First-principles data

Compound & Symmetry & System & Method & Remark & Result & experimental value \\
\hline
Hf3ZrO8 & Amm2 & vanadium on the hafnium site (site 2 of 2), substitution level 1/6 & LAK & - & calculated widest gap near the Fermi level 1.853 eV; calculated gap between filled and empty levels 0.677 eV & - \\
MnFeNi2 & I-4m2 & - & PET-OMat-S (machine-learned potential) & - & formation energy -0.01 eV/atom & - \\
rock-salt TiN & Fm-3m & Hf substituting for Ti, 1 in 16 & LAK & - & density of states within about 0.4 eV of the Fermi level 0.392 states/eV per atom & - \\
Cs2MnTe2 & C2/c & rubidium on the cesium site (RbCs), substitution level 1/12 & r²SCAN & - & net spin moment of the cell 0.000 μB; largest spin moment on one atom 4.352 μB & - \\
L12 TiZn3 & Pm-3m & - & MS2 & - & density of states within about 0.2 eV of the Fermi level 0.749 states/eV per atom; mean Fermi velocity 3.796 10⁵ m/s & - \\
Ru4GeSi3 & R3 & neutral silicon vacancy (VSi), vs. pure elements, 32 atoms/cell & r²SCAN & - & formation energy 2.96 eV & - \\
B2 IrAl & Pm-3m & neutral Al vacancy, 32-atom cell & AM05 & doubtful & density of states within about 0.4 eV of the Fermi level 0.134 states/eV per atom & - \\
B3 aluminum monophosphide & - & gallium on the aluminum site (GaAl), substitution level 1/16 & DFT-LDA & - & calculated widest gap near the Fermi level 1.541 eV; calculated gap between filled and empty levels 1.541 eV & undoped AlP (F-43m): band gap 2.45 eV (300 K, indirect absorption edge) \\
silicon dicarbide & P-3m1 & - & GGA-PBEsol & - & lattice constant a 2.913 Å; lattice constant c 7.422 Å; density 3.173 g/cm³; mean distance to the nearest neighbour 1.632 Å; shortest distance between two atoms 1.533 Å & - \\
SrCa2F6 & I4/mmm & - & HSE06@PBE & - & calculated smallest direct gap 9.406 eV & - \\
Ni2GeNb & Pmmn & (100) surface plane, 4.0 Å thick & GGA-PBE & - & surface energy 1.76 J/m2 & - \\
MoIr & P-6m2 & (11-20) surface, 5.5 Å film & PW91 & - & density of states within about 0.2 eV of the Fermi level 1.121 states/eV per atom & - \\
TaVO5 & Pnma & Sn substituting for Ta, 1 in 4 & WC & doubtful: the moment doesn't fit the electron count, so bands are partly filled on this k-mesh & net spin moment of the cell 0.625 μB; largest spin moment on one atom 0.197 μB & - \\
Ag4Br3Cl & Pm-3m & neutral Br vacancy, 32-atom cell, from the pure elements & r²SCAN & doubtful: it includes the strain energy of another functional's geometry & formation energy 2.34 eV & - \\
B33 ZrNi & Cmcm & (001) surface, 6.1 Å film & GGA-PBE & - & work function 3.81 eV & - \\
anatase hafnium(IV) oxide & - & neutral hafnium vacancy (VHf), cell size N_atoms = 30 & r²SCAN & - & net spin moment of the cell 4 μB; largest spin moment on one atom 0.625 μB & - \\
In2TeSe & P63mc & 2D slab, 1-layer-thick film & MACE-MPA-0+D3(BJ) (machine-learned potential) & - & cleavage energy 0.31 J/m2 & - \\
Ni2GeSi & - & slab model of the (100) surface, ca. 9 Å thick, outermost germanium exchanged for platinum & GGA-PBEsol & - & density of states within about 0.2 eV of the Fermi level 0.483 states/eV per atom & - \\
ScZnAlO4 & R3m & - & r²SCAN & doubtful & hole mass (harmonic mean over directions) 1.816 m_e & - \\
FeNi2 & I4/mmm & - & GGA-PBE & doubtful: it includes the strain energy of another functional's geometry & formation energy -0.04 eV/atom & - \\
Ag2TlInI4 & I422 & - & WC & - & hole mass (harmonic mean over directions) 0.386 m_e; energy of mixing from AgTlI2 and AgInI2 in the I4/mcm structure 0.414 meV/atom & - \\
In2Al2PAs3 & Cm & (010) surface plane, 8.2 Å thick & HSE06@PBE & - & ionization potential 5.60 eV & - \\
HfWN2 & P-6m2 & zirconium on the hafnium site (ZrHf), x_Zr = 11.1% & GGA-PBE & - & lattice constant a 2.948 Å; lattice constant c 5.920 Å; mean distance from the doped site to its 6 nearest neighbours 2.367 Å; change in volume per atom 0.178 % & - \\
ThGe2 & I41/amd & - & r²SCAN & - & formation energy -0.56 eV/atom & - \\
H2FeO2 & P-3m1 & sheet, 1 layer & vdW-DF & - & magnetic moment 0.80 μB/atom & - \\
LiAu3 & Pm-3m & - & GGA-PBEsol & - & formation energy -0.37 eV/atom & - \\
PdF2-type magnesium difluoride & - & (001) surface plane, 7.5 Å thick & GGA-PBEsol & - & ionization potential 8.16 eV & - \\
Si4H & - & 2D slab & GGA-PBEsol & - & lattice constant a 3.827 Å; height between the outermost atoms 13.26 Å & - \\
Ti5AlSiC3 & R3m & neutral carbon vacancy (VC) (site 1 of 3), vs. pure elements, 40 atoms/cell & PET-OMat-S (machine-learned potential) & - & formation energy 2.51 eV & - \\
Zr3NbMo2N6 & Cm & - & r²SCAN & - & mean distance from Mo to its 6 nearest neighbours 2.298 Å & - \\
In3Ga3Sb2As4 & Cm & (010) surface plane, 19.2 Å thick & DFT-LDA & - & ionization potential 4.65 eV & - \\
gallium monoselenide & - & 2D slab & HSE06@PBE & - & electron affinity 3.71 eV & - \\